First-principles data

crystal; space group; case; theory; remark; result; lab value
Ba3LaS4; P2/c, monoclinic; -; DFT (PBEsol); -; E_f -2.16 eV atom⁻¹; -
Ba2Sr7; P-3m1; (10-11) surface, 10.5 Å film; DFT (PBEsol); -; N(E) within ~0.2 eV of E_F 1.458 states/eV per atom; -
La3PSe2; C2/m; (010) surface, 12.7 Å film; r²SCAN+SOC; -; N(E) within ~0.2 eV of E_F 0.514 states/eV per atom; -
Y6Ge2SnSe3; P-1, triclinic; -; vdW-DF3-opt1; -; N(E) within ~0.4 eV of E_F 0.283 states/eV per atom; -
TeAsI; P21/m; neutral As vacancy, 24-atom cell; r²SCAN+D3(BJ); -; "average outward movement of the atoms coordinating the defect site -0.135 angstrom; largest displacement magnitude among host-lattice atoms 0.769 angstrom"; -
double perovskite Ba2CdWO6; Fm-3m; Ga substituting for Cd, 1 in 4; TM; doubtful; "total spin magnetic moment of the cell 0.259 μ_B; maximum local spin moment 0.061 μ_B"; -
TiRh2Ni; P4/mmm, tetragonal; -; BEEF-vdW; -; N(E) within ~0.4 eV of E_F 0.979 states/eV per atom; -
ZrVAg; P4/nmm, tetragonal; -; r²SCAN+SOC; doubtful: it includes the strain energy of another functional's geometry; E_f 0.00 eV atom⁻¹; -
Ti2Ag; I4/mmm, tetragonal; As dopant on a Ti site (As_Ti), substituted fraction x = 1/18; DFT-LDA; -; N(E) within ~0.4 eV of E_F 0.882 states/eV per atom; -
MgAgBi(110); F-43m, cubic; 11.7 Å thick film; r²SCAN+SOC; -; workfunction 4.00 eV; -
Al3N2P; Cm, monoclinic; neutral vacancy on the N sublattice (V_N) (site 1 of 4), supercell size: 36 atoms; r²SCAN+D4; -; maximum local spin moment 0.067 μ_B; -
MnAg8Cu2; C2/m, monoclinic; -; vdW-DF2; doubtful: it includes the strain energy of another functional's geometry; E_f 0.26 eV atom⁻¹; -
BeAg2SiTeSe3; P1, triclinic; -; HLE17; -; "onset energy of strong light absorption (abs. coeff. 10/μm) 2.679 eV; R at 589 nm 23.40 %; index of refraction at 589 nm 2.873; 589 nm extinction coefficient 0.036; index of refraction at 193 nm 1.993; 193 nm extinction coefficient 1.712"; -
yttrium fluoroselenide (YSeF); P63/mmc, hexagonal; -; hybrid DFT (HSE06); -; volume 18.2 Å³ per atom; YSeF (Pnma): volume 21.28 Å³/atom (diffraction)
Mg2Pd5Al(100); Pbam, orthorhombic; 13.5 Å thick film; HISS; -; N(E) within ~0.2 eV of E_F 0.240 states/eV per atom; -
ZrTaIr2; P4/mmm, tetragonal; Au dopant on an Ir site (Au_Ir), substituted fraction x = 1/16; vdW-DF2; -; N(E) within ~0.4 eV of E_F 0.774 states/eV per atom; -
TiTaMo3(110); Fmm2, orthorhombic; 10.4 Å thick film; r²SCAN+SOC; doubtful: it includes the strain energy of another functional's geometry; surface energy σ 2.95 J/m2; -
Ti3Mo3Al2; R32, rhombohedral; -; TM; doubtful: it includes the strain energy of another functional's geometry; E_f -0.26 eV atom⁻¹; -
Rb2LiAsO4; P21, monoclinic; -; hybrid DFT (HSE06); -; "calculated largest E_g near the Fermi energy 5.609 eV; calculated ε(lowest unoccupied) − ε(highest occupied) 5.609 eV"; -
Cu2AlBS4(100); I-4, tetragonal; 7.6 Å thick film; hybrid DFT (HSE06); -; calculated band-gap energy 2.09 eV; -
molybdenum dioxide (MoO2); -; film, in (110) orientation,, approximately 10 Å thick; DFT (PBEsol); -; workfunction 5.31 eV; -
boron carbide (B4C); Cm, monoclinic; Ge dopant on a C site (Ge_C) (site 1 of 3), substituted fraction x = 1/12; hybrid DFT (HSE06); doubtful: it includes the strain energy of another functional's geometry; substitutional energy 2.31 eV; -
Mg2Pb2S3Se; Pm, monoclinic; neutral Se antisite on the S site (Se_S) (site 3 of 3), supercell size: 32 atoms; DFT (r2SCAN); -; "average outward movement of the atoms coordinating the defect site 0.081 angstrom; largest displacement magnitude among host-lattice atoms 0.089 angstrom"; -
BaRhCu2; R3m, rhombohedral; -; hybrid DFT (HSE06); doubtful: it includes the strain energy of another functional's geometry; E_f -0.13 eV atom⁻¹; -
CaAuP; P63/mmc, hexagonal; Sn dopant on a P site (Sn_P), substituted fraction x = 1/8; DFT (PBEsol); doubtful; "total spin magnetic moment of the cell 0.359 μ_B; maximum local spin moment 0.040 μ_B"; -
IrNiCu5; Cm, monoclinic; -; DFT (PBEsol); -; N(E) within ~0.4 eV of E_F 0.700 states/eV per atom; -
PbCdSe2; R3m, rhombohedral; Sb dopant on a Se site (Sb_Se) (3-fold site), substituted fraction x = 1/14; hybrid DFT (HSE06); doubtful: it includes the strain energy of another functional's geometry; substitutional energy 2.29 eV; -
Li4BaAs2(11-20); R-3m, rhombohedral; 11.1 Å thick film; SevenNet-l3i5 (machine-learned potential); -; surface energy σ 0.66 J/m2; -
Sn3Ge3Si10; Cm, monoclinic; neutral Sn self-interstitial (Sn_i), 32-atom supercell, elemental reference states; BLYP; doubtful: it includes the strain energy of another functional's geometry; defect formation enthalpy ΔH_f 4.31 eV; -
Al2SiS(110); I-42d, tetragonal; 11.7 Å thick film; hybrid DFT (HSE06); -; "mean NN distance 2.378 angstrom; slab thickness between the outermost nuclei 10.68 angstrom; minimum distance between any two atoms 2.311 angstrom"; -
Ti9Ta2Pd16; Cm, monoclinic; dopants on nearby sites; EAM (force field); -; binding energy E_b of the defect pair (negative for attraction) -0.153 eV; -
RbLiO; Pnma; (100) surface, 9.7 Å film; MACE-MPA-0 (machine-learned potential); -; surface energy σ 0.35 J/m2; -